Computed values

[HSE06] β-cadmium indium selenide [I-4]: theoretical E_gap = 1.81 eV [experiment: band gap 1.3 eV (β, indirect, absorption edge)]
[PBE] rock-salt SrS [Fm-3m]: theoretical E_gap = 2.50 eV [experiment: band gap 4.1 eV]
[HSE06] marcasite-type iron diselenide, -2.4% biaxial strain parallel to (100): theoretical E_gap = 1.39 eV [experiment: unstrained FeSe2 (Pnnm): band gap 0.9 eV]
[PBE] NbVCN [P3m1]: theoretical E_gap = 0.00 eV
[PBE] zinc-blende boron phosphide [F-43m], uniaxial ε_[111] = -3%, ε⊥ = 0: theoretical E_gap = 0.92 eV [experiment: unstrained BP (adamantine, F-43m): band gap 2.0 eV (300 K)]
[PBEsol] TiCoAs [F-43m], on the lattice of TiCoSb: theoretical E_gap = 1.13 eV
[PBE0@PBE] sodium telluride [Fm-3m]: theoretical E_gap = 3.49 eV
[LDA] TaPd2 [Immm]: theoretical E_gap = 0.00 eV
[HSE06] marcasite-type RuP2 [Pnnm]: theoretical E_gap = 1.20 eV [experiment: band gap 0.8 eV (298 K, handbook value)]
[PBEsol] InAlPAs [Pmm2], -0.5% biaxial strain parallel to (001): theoretical E_gap = 1.01 eV
[r2SCAN+rVV10] InAlN2 [R3m], +1% biaxial strain parallel to (0001): theoretical E_gap = 1.25 eV [experiment: Al0.5In0.5N (alloy, wurtzite, P63mc): optical gap 2.56 eV (film, sputtered on sapphire, degenerate n-type 10^20-10^21 cm-3, Burstein-Moss shifted)]
[r2SCAN] cesium hexachlorotitanate [Fm-3m], under biaxial strain of +1.6% in the (001) plane, other dimensions fixed: theoretical E_gap = 2.58 eV [experiment: Cs2TiCl6 (Fm-3m): optical gap 2.54 eV (film, optical absorption onset)]
[PBE0@PBE] MgCaO2 [R-3m]: theoretical E_gap = 6.89 eV
[HSE06@PBE] nitratine (NaNO3) [R-3c], at 7.5 GPa: theoretical E_gap = 5.36 eV
[PBE] Be3HgS4 [P-43m]: theoretical E_gap = 2.48 eV
[HSE06@PBE] 6H-SiC [P63mc]: theoretical E_gap = 2.97 eV [experiment: band gap 3.0 eV (6H, indirect)]